Simulation summary

We ran PET-OMAD-S (machine-learned potential) on ordered Ga0.5Al0.5N in #33 and found that its mean atomic volume is 10.9 Å³ per atom.
When V_Sc^{×} (12-fold site) in CSc4Se3 in #65 (32-atom cell) is calculated with DFT (r2SCAN) (remark: doubtful: a label or description may not fit the structure that was computed), the mean outward displacement of first-shell atoms from the defect site is 0.266 Å.
We ran SevenNet-l3i5 (machine-learned potential) on Ru2Si2U in #139 (remark: not the ground state) and found that its mean atomic volume is 16.3 Å³ per atom. In experiments on Ru2Si2U (I4/mmm), the volume is 16.30 Å³/atom (diffraction).
When CdHgTe5Zn3 in #160 is calculated with DFT (PBEsol) (remark: without LO-TO splitting), the highest phonon wavenumber at q = 0 (without LO–TO splitting) is 190 cm^-1.
We ran r2SCAN+SOC on the AgBaSi(11-20) surface in #194 (4.4 Å film) and found that its density of electronic states g(E) within roughly 0.2 eV on either side of the Fermi level is 1.020 states/eV per atom.
When V_S^{×} (site 2 of 3) in PtS3SeTi in #8 (36-atom cell) is calculated with rev-vdW-DF2, the calculated maximum bandgap in the neighbourhood of the Fermi energy is 0.463 eV and the calculated E_LUMO − E_HOMO is 0.463 eV.
When the (110) surface of Mg2V2O7 in C2/m (5.0 Å film) is calculated with DFT (r2SCAN), the CBM depth below vacuum is 4.66 eV.
When Si_Ge in thortveitite-type Ge2O7Sc2 (1 in 6) is calculated with SevenNet-l3i5 (machine-learned potential), the energy of substitution is -3.39 eV.
When UPO4Cl in Cmcm is calculated with hybrid DFT (HSE06), the largest on-site spin moment is 1.667 Bohr magnetons.
When the CaPt2Y(110) surface in #225 (7.3 Å film) is calculated with hybrid DFT (HSE06), the density of electronic states g(E) within roughly 0.2 eV on either side of the Fermi level is 0.404 states/eV per atom.
When Ca substituting for Y in YAg2Si2 in I4/mmm (1 in 5) is calculated with DFT (r2SCAN), the density of electronic states g(E) within roughly 0.4 eV on either side of the Fermi level is 0.221 states/eV per atom.
We ran DFT (LDA) on the ordered WGe0.5Si1.5(010) surface in #71 (4.0 Å film) and found that its calculated band-gap energy is 0.00 eV.
When Ge_Si in B2Rh5Sc2Si in #127 (1 in 4) is calculated with vdW-DF2, the density of electronic states g(E) within roughly 0.4 eV on either side of the Fermi level is 0.285 states/eV per atom.
We ran HISS on Cu_Al in AlCV2 MAX phase in #194 (12.5% Cu) and found that its density of electronic states g(E) within roughly 0.4 eV on either side of the Fermi level is 0.406 states/eV per atom.
We ran BEEF-vdW on Nb6RhW in #139 and found that its density of electronic states g(E) within roughly 0.4 eV on either side of the Fermi level is 0.822 states/eV per atom.
When the AuNb5Pd4(101) surface in #123 (11.1 Å film) is calculated with hybrid DFT (HSE06) (remark: doubtful: it includes the strain energy of another functional's geometry), the γ_surf is 2.33 J m-2.
When P_N in CMnN2 in #166 (1 in 16) is calculated with DFT (PBEsol), the net magnetic moment of the simulation cell (spin only) is 0.000 Bohr magnetons and the largest on-site spin moment is 4.135 Bohr magnetons.
When the GeHfPt(001) surface in #62 (11.5 Å film) is calculated with DFT (LDA), the workfunction is 4.44 eV.
When MgLa2Y in I-4m2 is calculated with DFT (PBEsol), the density of electronic states g(E) within roughly 0.4 eV on either side of the Fermi level is 1.444 states/eV per atom.
We ran hybrid DFT (HSE06) on V_Ca^{×} in rhombohedral CaO4U (24-atom cell, from the pure elements) (remark: doubtful: it includes the strain energy of another functional's geometry) and found that its defect formation enthalpy ΔH_f is 10.95 eV.
We ran DFT (PBEsol) on a (100)-oriented film of Ag2LaZn2 (about 8 Å thick (on the ordered crystal's own axes), with Cu for the outermost Ag) and found that its workfunction is 3.52 eV.
We ran DFT (LDA) on Co2Se3Ti in #11 and found that its density of electronic states g(E) within roughly 0.4 eV on either side of the Fermi level is 0.776 states/eV per atom, its near-E_F spin polarization is -59.54 % and its largest on-site spin moment is 1.624 Bohr magnetons.
When AgMg5Zn2 in #140 is calculated with PET-OMat-S (machine-learned potential), the heat of formation is -0.10 eV atom⁻¹.
When Al_Pd in β-CuPd (1 in 16) is calculated with DFT (r2SCAN), the density of electronic states g(E) within roughly 0.4 eV on either side of the Fermi level is 0.468 states/eV per atom.
We ran hybrid DFT (HSE06) on V_As^{×} (site 2 of 3) in AlAs3BGa in #8 (36-atom cell) (remark: doubtful) and found that its net magnetic moment of the simulation cell (spin only) is 0.500 Bohr magnetons and its largest on-site spin moment is 0.136 Bohr magnetons.
When He_i^{×} in Ba2CoCu2O2S2 in #139 (36-atom cell, from the pure elements) is calculated with DFT (r2SCAN) (remark: doubtful), the defect formation enthalpy ΔH_f is 1.37 eV.
We ran DFT (PBEsol) on Rh2InSi in P4/mmm and found that its density of electronic states g(E) within roughly 0.4 eV on either side of the Fermi level is 0.335 states/eV per atom.
We ran DFT (r2SCAN) on the H5NiSr2(100) surface in #107 (7.8 Å film) and found that its workfunction is 2.30 eV.
When In substituting for Ge in CaCo2SiGe in I4mm (11.1% In) is calculated with hybrid DFT (HSE06), the density of electronic states g(E) within roughly 0.4 eV on either side of the Fermi level is 0.243 states/eV per atom.
When the Ge2LaNi2Zr(11-20) surface in #164 (8.3 Å film) is calculated with DFT (PBEsol), the calculated band-gap energy is 0.00 eV.
We ran optB88-vdW on RuCoNiCu2Al5 in Amm2 and found that its density of electronic states g(E) within roughly 0.4 eV on either side of the Fermi level is 0.329 states/eV per atom and its largest on-site spin moment is 0.118 Bohr magnetons.
We ran PET-OMat-S (machine-learned potential) on scheelite-type BaWO4 in I41/a and found that its Voigt–Reuss–Hill shear modulus is 22.76 GPa, its polycrystalline Young's modulus (Hill) is 59.86 GPa, its stiffness matrix element C11 is 86.78 GPa, its stiffness matrix element C12 is 48.74 GPa, its stiffness matrix element C13 is 36.67 GPa and its stiffness matrix element C33 is 73.19 GPa.